DFT results

r2SCAN predicts that AlAuSc (P-62m, #189) has an electronic DOS in a window of about ±0.2 eV centered on the Fermi energy of 0.306 states/eV per atom. BLYP+SOC predicts that AlB2-type CrB2 (P6/mmm) (-1% biaxial strain in the (0001) plane) has a magnetic moment of 0.3 Bohr magnetons per atom. HSE06 gives ilmenite-type zinc metastannate (R-3, #148) (-1% uniaxial deformation along [0001]) a unit-cell edge length a of 5.313 angstrom, a c-axis lattice parameter of 14.00 angstrom, a density ρ of 6.759 g/cc, an average nearest-neighbor distance of 2.034 angstrom, a min. O–1NN distance of 2.034 angstrom and a longest O bond length in the first coordination shell of 2.300 angstrom. In experiments on unstrained ZnSnO3 (R-3), a = 5.284, c = 14.091 Å (powder, X-ray diffraction). vdW-DF2 predicts that C2H4N2S2 (P21/c) (at 3 GPa) has an atomic volume of 11 Å³/atom. OFR2 gives Ta2HfSiC3 (R3m, #160) (remark: doubtful: it includes the strain energy of another functional's geometry) a formation enthalpy of -0.5 eV per atom. PBEsol predicts that PtPdGeSi (Pm) has an atomic volume of 15 Å³/atom. r2SCAN gives SnSiGeO6 (P1, #1) an electron effective mass m* of 0.48 m0. LDA predicts that Ti3HfO8 (Cm, #8) ((100) biaxial strain, ε = -1%) has a calculated lowest direct bandgap of 2.563 eV.